Crystal, Space group, System, Method, Remark, Result, measured
In2Ga2P3As, R3m, "(11-20) surface, 4.1 Å film", PBE+D3, -, ionization energy 5.6 eV, -
Sn₂Cd₂Ni₃, C2/m, "(110) surface plane, 7.7 Å film", LDA, doubtful: it includes the strain energy of another functional's geometry, surface energy 1.6 J/m2, -
AgSe, F-43m, -, GGA-PBEsol, -, density of states within about 0.4 eV of the Fermi level 0.787 states/eV per atom, -
LaFe4Sb12, Im-3, -, r²SCAN, -, density of states within about 0.4 eV of the Fermi level 0.269 states/eV per atom; spin polarisation near the Fermi level -75.21 %; largest spin moment on one atom 0.545 μB, -
LiOH, P4/nmm, "sheet, 4 layers", r²SCAN+D3(BJ), -, cleavage energy 0.5 J/m2, -
Hf3NbN4, Pm-3m, "Zr substituting for Hf, 8.33% Zr", AM05, -, density of states within about 0.4 eV of the Fermi level 0.389 states/eV per atom, -
ordered SnSi₁.₅Ge₀.₅N₄, Pm, "antimony at the tin position (Sb_{Sn}) (site 1 of 2), 1 in 4", r²SCAN, -, lattice constant a 7.874 Å; lattice constant b 3.076 Å; lattice constant c 8.001 Å; mean distance from the doped site to its 4 nearest neighbours 2.032 Å; change in volume per atom 0.089 %, -
CaN2, I4/mmm, "(100) surface, 7.2 Å film", GGA-PBEsol, -, density of states within about 0.2 eV of the Fermi level 0.476 states/eV per atom, -
wurtzite CdTe, -, "(112̄0) surface plane, 6.9 Å film", optB88-vdW, -, calculated band gap 1.8 eV, "CdTe (P63mc): band gap = 1.47 eV (film, UV-Vis absorption)"
ZrP₂, Pnma, -, GGA-PBEsol, -, formation energy -1.1 eV/atom, -
MoSSe, -, "bismuth at the molybdenum position (Bi_{Mo}) in a sheet, 1 in 12", GGA-PBE, doubtful, work function 5.1 eV, -
AlIn₂ScO₆, R3, "neutral aluminum-site vacancy (V_{Al}), 40-atom cell, from the pure elements", GGA-PBEsol, -, formation energy 12.9 eV, -
ZnGaInO₄, R3m, "neutral oxygen-site vacancy (V_{O}) (next to 1 Ga and 3 In), 28-atom cell, from the pure elements", GGA-PBEsol, -, formation energy 4.4 eV, -
ordered Sr₂Zr₀.₅Ti₀.₅MnO₆, I4/mmm, -, LDA, not the ground state, calculated band gap 0.0 eV, -
WNbSe₄, P6̄m2, "vanadium at the tungsten position, 1 in 4", rVV10, doubtful, density of states within about 0.4 eV of the Fermi level 0.547 states/eV per atom, -
Pt₃TiSi₄, Pm, "zinc at the silicon position (Zn_{Si}) (site 2 of 4), 1 in 16", r²SCAN, -, substitution energy 0.2 eV, -
Ga₃In₃LaLi, P4̄m2, -, GGA-PBEsol, -, volume 21 Å³/atom, -
thortveitite-type Mg2As2O7, C2/m, "(110) surface, 10.3 Å film", GGA-PBE, -, mean distance to the nearest neighbour 1.773 Å; distance between the film's outermost nuclei 9.609 Å; shortest distance between two atoms 1.697 Å, -
IrRu₂, Immm, "(100) surface plane, 9.5 Å film", r²SCAN, -, work function 4.6 eV, -
PtSSe, P2₁/m, -, PBE+rVV10L, doubtful, density of states within about 0.2 eV of the Fermi level 0.161 states/eV per atom, -
Ga2AsSb, -, "(11-20) film, about 8 Å thick ({110} on the underlying cubic axes), with P for the outermost As", HSEsol, -, electron affinity 3.9 eV, -
PtNiSi2, Pmn21, "(100) surface, 3.5 Å film", GGA-PBE, -, calculated band gap 0.0 eV, -
ordered Al₀.₆₂₅Ga₀.₃₇₅Te₀.₂₅Se₀.₃₇₅S₀.₃₇₅, P3m1, -, PET-OMat-S+D3(BJ) (machine-learned potential), -, formation energy -0.6 eV/atom, -
ordered Mg₀.₂₅Zn₀.₂₅Cd₀.₂₅Hg₀.₂₅Se, Pm, -, PBEsol+D3(BJ), -, hole mass (harmonic mean over directions) 0.597 m_e, -